DFT results

Task: estimate the RPBE+D3 result for chalcopyrite silver aluminum selenide.
Answer: calculated band gap 1.39 eV
Measurements on AgAlSe2 (I-42d) find a band gap of 2.55 eV (chalcopyrite).

Task: estimate the LAK result for Cd1 Mg2 O8 Zn5 [#8].
Answer: hole effective mass (harmonic mean over directions) 0.969 m_e

Q: What does PET-OMAD-S+D3(BJ) (machine-learned potential) give for Ag1 Cl4 In1 [#12] (-1.5% (100) biaxial strain)?
A: The strain energy is 2.071 meV per atom and the mean in-plane stress (negative in compression) is -0.974 GPa.

Q: What does MACE-MPA-0 (machine-learned potential) give for TiSi [Cmmm] (started as Amm2)?
A: The relative energy vs. the Cmmm polymorph is 0.00 meV per atom.

Q: What does GW (G₀W₀@PBE) give for Al2 La1 O6 Sc1 [#155]?
A: The calculated lowest direct bandgap is 6.151 eV.

Q: What does rev-vdW-DF2 give for Br1 Ge1 P1 Pb1 [#31] (+2% (010) biaxial strain)?
A: The cell parameter a is 3.948 Å, the unit-cell edge length b is 11.30 Å, the unit-cell parameter c is 4.711 Å, the density is 6.175 g/cm3, the nearest-neighbor distance averaged over all atoms is 2.657 Å and the d_min(P–first shell) is 2.394 Å.

Task: estimate the DFT-PBEsol result for ScGaO3 [C2/m] (-2% uniaxial strain along [100]).
Answer: longest center-to-vertex distance in the O coordination polyhedron 2.067 Å and average Poisson strain 0.569 %

Q: What does DFT-PBE give for ordered PbGe₀.₅Si₂.₅ [#35] (uniaxial strain ∥ [001]: -0.8%)?
A: The cell volume per atom is 25.3 Å³/atom.

Task: estimate the DFT-PBE result for a sheet of WSe2 (+2% biaxial strain in its plane).
Answer: valence band maximum below the vacuum level 5.18 eV

Task: estimate the DFT (LDA) result for ordered HfS₀.₅Se₁.₅ [#164] (P3̄m1 ordered phase, 25% dissimilar pairs) (remark: doubtful: the gap is so narrow that the bands may be crossed or inverted).
Answer: calculated lowest direct bandgap 1.061 eV
When HfS0.5Se1.5 (alloy, P-3m1) is measured, the band gap is 1.35 eV (300 K, optical absorption edge).

Task: estimate the PBE+D3(BJ) result for Sn2GeSe6 [C2/m] (-1.2% biaxial strain in the (001) plane).
Answer: cell volume per atom 24.2 Å³/atom

Task: estimate the DFT-PBEsol result for brunogeierite (GeFe₂O₄) (+2.4% (110) biaxial strain).
Answer: total magnetic moment per atom 1.14 μB/atom

Task: estimate the DFT-PBE result for dicobalt silicide [#194].
Answer: mean density of states in a window of roughly ±0.2 eV centred on EF 0.852 states/eV per atom

Q: What does DFT (LDA) give for Co1 Ni1 Si1 Sn1 [#99] (-1% (001) biaxial strain)?
A: The cell parameter a is 3.174 Å, the unit-cell parameter c is 5.223 Å, the density is 8.345 g/cm3, the nearest-neighbor distance averaged over all atoms is 2.325 Å, the d_min(Sn–first shell) is 2.510 Å and the longest center-to-vertex distance in the Sn coordination polyhedron is 3.174 Å.

Task: estimate the PW91 result for ordered Sc₀.₅Al₀.₅N [#123] (+3% (100) biaxial strain).
Answer: min. optical phonon freq. at Γ (imag. as negative) -158.9 cm^-1

Q: What does r2SCAN+rVV10 give for Ge4 S1 Se2 Te1 [#6] (+2% (001) biaxial strain)?
A: The average electron effective mass is 0.23 m_e.